First-principles data

We ran HSE03 on Pd5AuC2 (C2) (on the lattice of NiPd5C2) and found that its D(E) averaged from about 0.2 eV below to about 0.2 eV above E_F is 0.255 states/eV per atom.

When triclinic AgCu3In (P-1, triclinic) is calculated with PBEsol, the lattice constant a is 4.827 Å, the cell parameter along the b axis is 4.949 Å, the cell length c is 6.730 Å, the volumetric mass density is 9.452 g/cc and the ⟨d_NN⟩ is 2.551 Å.

We ran BEEF-vdW on hexagonal YNi2Ga (P63/mmc, hexagonal) (-4.5% (0001) biaxial strain, out-of-plane dimension fixed) and found that its D(E) averaged from about 0.2 eV below to about 0.2 eV above E_F is 0.584 states/eV per atom, its E(ε) − E(0) is 65.77 meV/atom and its average in-plane stress (tensile positive) is -15.15 GPa.

When tetragonal Hf5CoZn4 (P4/mmm, tetragonal) is calculated with HSE06, the volume per atom is 17.4 A^3/atom.

Experimentally, SiC (P63mc) has a band gap of 3.0 eV (6H, 298 K). When 6H-carborundum (initial space group P63mc) is calculated with GW (G0W0 from r2SCAN), the calculated bandgap energy is 3.08 eV.

When rhombohedral ZrTiV3Co (R3m, rhombohedral) is calculated with PET-OMat-S (machine-learned potential), the formation enthalpy is -0.14 eV per atom.

Experimentally, CF4 (C2/c) at ambient pressure has a volume of 13.32 Å³/atom (diffraction). When α-CF4 (C2/c) (at 6 GPa) is calculated with SevenNet-0+D3(BJ) (machine-learned potential), the volume per atom is 10.4 A^3/atom.

When V2ZrS4Te2 (P-3m1) is calculated with r2SCAN+rVV10, the volumetric mass density is 4.718 g/cc, the ⟨d_NN⟩ is 2.511 Å, the lattice constant a is 3.565 Å, the cell length c is 18.44 Å and the mean bond length between the V site and its 3 nearest neighbours is 2.352 Å.

We ran r2SCAN on monoclinic Cu2ZnHfSe3Te (Cm, monoclinic) (remark: doubtful: it includes the strain energy of another functional's geometry) and found that its formation enthalpy is -0.64 eV per atom.

Experiment gives TiO (Fm-3m) a volume of 9.11 Å³/atom (diffraction). We ran GFN1-xTB (tight binding) on epsilon-titanium(II) oxide and found that its volume per atom is 10.1 A^3/atom.

We ran PBEsol on zavaritskite (BiOF) (P4/nmm) and found that its lowest zone-center optical phonon frequency (negative if imaginary) is 68.63 cm^-1.

When orthorhombic Ag8In2SnPbSb4 (Cmmm, orthorhombic) is calculated with HSEsol (remark: doubtful), the D(E) averaged from about 0.4 eV below to about 0.4 eV above E_F is 0.286 states/eV per atom.

When orthorhombic lead zirconate titanate 50/50 (Pb2ZrTiO6) (Pmm2, orthorhombic) is calculated with PBE0, the calculated lowest direct bandgap is 4.344 eV.

When Ta5Cr4 (I4/mmm) (-1% biaxial strain in the (110) plane) is calculated with PBEsol, the volume per atom is 14.7 A^3/atom.

When tetragonal CaZnSiGeN4 (I-4, tetragonal) (+1% (001) biaxial strain) is calculated with PET-OMAD-S+D3(BJ) (machine-learned potential), the E(ε) − E(0) is 0.748 meV/atom and the average in-plane stress (tensile positive) is 1.036 GPa.

When BaLi4Sb2 (R-3m) (+2.25% shear strain between [0001] and [11-20]) is calculated with PBEsol, the median optical transition energy E_med is 2.971 eV, the E(ε) − E(0) is 0.683 meV/atom and the τ is 0.411 GPa.